{"formula": "Y2NaOF5", "sg": "P3m1, trigonal", "case": "(11-20) face", "xc": "r²SCAN", "surface energy σ [J m-2]": 0.70}
{"formula": "Ti2ZnSb3", "sg": "P42/nmc", "xc": "r²SCAN", "net magnetization [μ_B/atom]": 0.17}
{"formula": "ScZr2VN4", "sg": "Cmmm", "xc": "r²SCAN", "net magnetization [μ_B/atom]": 0.00}
{"formula": "Zn2Ca5Sr2As2Se6", "sg": "P-3m1, trigonal", "xc": "G0W0 with spin-orbit coupling", "calculated band gap [eV]": 1.71}
{"formula": "Ca3Re5O20", "sg": "I-4", "xc": "r²SCAN", "ρ_calc [g/cc]": 5.63, "cohesive energy (E_coh) [eV/atom]": 5.77, "N(EF) [per eV per atom]": 0.283}
{"formula": "Ca3Al2Si3O12", "sg": "Ia-3d", "xc": "an estimate of Ce³⁺'s light (PBEsol ΔSCF and a learned potential's force constants, scaled to measurement)", "estimated Ce³⁺ 5d→4f emission energy [eV]": 2.46}
{"formula": "intermetallic MoGaAl", "sg": "I41/amd, tetragonal", "xc": "r²SCAN", "V/N [Å³/atom]": 15.0}
{"formula": "NaIrSi2", "sg": "Cmcm", "xc": "r²SCAN", "ρ_calc [g/cc]": 6.33, "ΔE vs. competing phases [meV/atom]": 93, "cohesive energy (E_coh) [eV/atom]": 4.74, "N(EF) [per eV per atom]": 0.30}
{"formula": "Nb2Ni3Si (niobium nickel silicide)", "sg": "P4332, cubic", "xc": "r²SCAN", "calculated band gap [eV]": 0.00}
{"formula": "ordered Cd0.8Zn0.2O", "sg": "R3m, rhombohedral", "xc": "HSE", "calculated band gap [eV]": 1.08, "experimental value": "Cd0.8Zn0.2O (alloy, Fm-3m): optical gap 2.52 eV (film, Optical gap)"}
{"formula": "NiCaP2O7", "sg": "P21/c, monoclinic", "xc": "r²SCAN+U", "G [GPa]": 45, "elastic modulus [GPa]": 113}
{"formula": "ZnCu3LiSi2S7", "sg": "Cc, monoclinic", "xc": "HSE", "calculated min. direct gap [eV]": 3.06, "ρ_calc [g/cc]": 3.51, "ΔE vs. competing phases [meV/atom]": 2}
{"formula": "CoMnMoN3 (cobalt manganese molybdenum nitride)", "sg": "Cm, monoclinic", "xc": "r²SCAN", "V/N [Å³/atom]": 9.3}
{"formula": "Cu2GeO3", "sg": "P63/m", "xc": "r²SCAN", "V/N [Å³/atom]": 13.8}
{"formula": "MnC2H3PO6·2H2O", "sg": "P21/c, monoclinic", "xc": "r²SCAN+U+rVV10", "G [GPa]": 22, "elastic modulus [GPa]": 56}
{"formula": "intermetallic RhSn4", "sg": "P3121, trigonal", "xc": "r²SCAN", "G [GPa]": 40, "elastic modulus [GPa]": 103}
{"formula": "NaInGe2 (sodium indium germanide)", "sg": "C2221, orthorhombic", "xc": "HSE06 with spin-orbit coupling", "Eg,dir − Eg (HSE06+SOC) [eV]": 0.45, "HSE06 band gap reduction due to spin-orbit coupling [eV]": 0.04}
{"formula": "HgBe4Te5 (mercury beryllium telluride)", "sg": "I-4, tetragonal", "case": "H in an interstitial position", "xc": "r²SCAN+rVV10, against HSE06's band edges", "donor ionization energy [eV]": 1.70, "acceptor ionisation energy (EA − EV) [eV]": 0.84, "depth ΔE of the deepest defect level from the closer of Ec and Ev [eV]": 0.84, "formation energy of interstitial H⁺ with the Fermi level at the valence band maximum [eV]": 1.26}
{"formula": "YNi4As2 (yttrium nickel arsenide)", "sg": "P42/mnm, tetragonal", "xc": "r²SCAN", "net magnetization [μ_B/atom]": 0.00}
{"formula": "La4Si3 (lanthanum silicide)", "sg": "I-43d, cubic", "xc": "r²SCAN+rVV10", "net magnetization [μ_B/atom]": 0.00}
{"formula": "CuNd2CsSe3S", "sg": "Cmcm, orthorhombic", "xc": "HSE", "remark": "4f levels left out", "calculated min. direct gap [eV]": 1.80}
{"formula": "Zr2O3", "sg": "P-4m2", "case": "(100) surface", "xc": "r²SCAN", "surface energy σ [J m-2]": 1.80}
{"formula": "Ca3Sc8In3S16 (calcium scandium indium sulfide)", "sg": "P63/mmc, hexagonal", "xc": "r²SCAN+rVV10", "ρ_calc [g/cc]": 3.33, "ΔE vs. competing phases [meV/atom]": 49, "cohesive energy (E_coh) [eV/atom]": 5.23, "N(EF) [per eV per atom]": 0.20}
{"formula": "NaLi4Mg4Zn5BeAl5Te20", "sg": "P1", "xc": "the study of doping limits (r²SCAN, against HSE06's band edges)", "n-type doping limit below the conduction band minimum [eV]": 1.28, "EF − EV at the p-type doping limit [eV]": 1.07, "lower of the two doping limits, each measured into the gap from its band edge [eV]": 1.07}